First-principles data

When TaVN2 in Imm2 (-4.5% uniaxial strain along [010]) is calculated with BLYP, the calculated band gap is 0.00 eV.
We ran GGA-PBEsol on CdAgPO<sub>4</sub> in Cmcm ((001)-plane biaxial strain: -0.5%) and found that its volume per atom is 12.3 Å^3/atom.
We ran GGA-PBE on Ga2O3 in P-3m1 and found that its D<sub>calc</sub> is 5.301 g/cm³, its avg. NN distance r<sub>NN</sub> is 1.969 angstrom, its a-axis lattice constant is 3.031 angstrom, its lattice constant c is 7.383 angstrom and its mean Ga-site bond distance (CN = 7) is 2.212 angstrom. Measurements on Ga2O3 (α, R-3c) find a density of 6480 kg/m³.
When C3Si in P-4m2 is calculated with HSE, the calculated band gap is 2.25 eV.
We ran r²SCAN on Mg<sub>6</sub>WTeO<sub>12</sub> in R-3 and found that its volume per atom is 10.9 Å^3/atom.
When Fe<sub>2</sub>Co<sub>4</sub>InAl in R-3m ((0001)-plane biaxial strain: +2.4%) is calculated with GGA-PBE (remark: doubtful), the electronic DOS in a window of about ±0.2 eV centered on the Fermi energy is 0.331 states/eV per atom and the spin polarization near the Fermi level is 31.59 %.
We ran GFN1-xTB (tight binding) on Al2PAs in R3m (-0.5% biaxial strain in the (0001) plane) and found that its volume per atom is 21.3 Å^3/atom.
When bct Sn in I4/mmm is calculated with LDA, the D<sub>calc</sub> is 7.667 g/cm³, the avg. NN distance r<sub>NN</sub> is 3.247 angstrom, the a-axis lattice constant is 3.491 angstrom, the lattice constant c is 4.219 angstrom and the mean Sn-site bond distance (CN = 12) is 3.328 angstrom. Experiment gives it a = 3.182, c = 5.831 Å (diffraction). Experiment gives Sn (I41/amd) a density of 7304 kg/m³ (293 K).
When ZnS in P6<sub>3</sub>/mmc is calculated with GGA-PBE, the volume per atom is 16.8 Å^3/atom. Experimentally, ZnS (10-layer polytype, P63mc) has a volume of 19.76 Å³/atom (diffraction).
When AlPO<sub>4</sub> in I-4 (under biaxial strain of -2.25% in the (001) plane, other dimensions fixed) is calculated with optB88-vdW (remark: doubtful), the hole conductivity effective mass (directional harmonic mean) is 6.617 m_e.
When WCo in R-3m is calculated with r²SCAN, the net magnetic moment μ is 0.73 μB/atom.
We ran rev-vdW-DF2 on PHF<sub>2</sub> in P2<sub>1</sub>2<sub>1</sub>2<sub>1</sub> ((001)-plane biaxial strain: +2%) (remark: doubtful) and found that its hole conductivity effective mass (directional harmonic mean) is 1.768 m_e.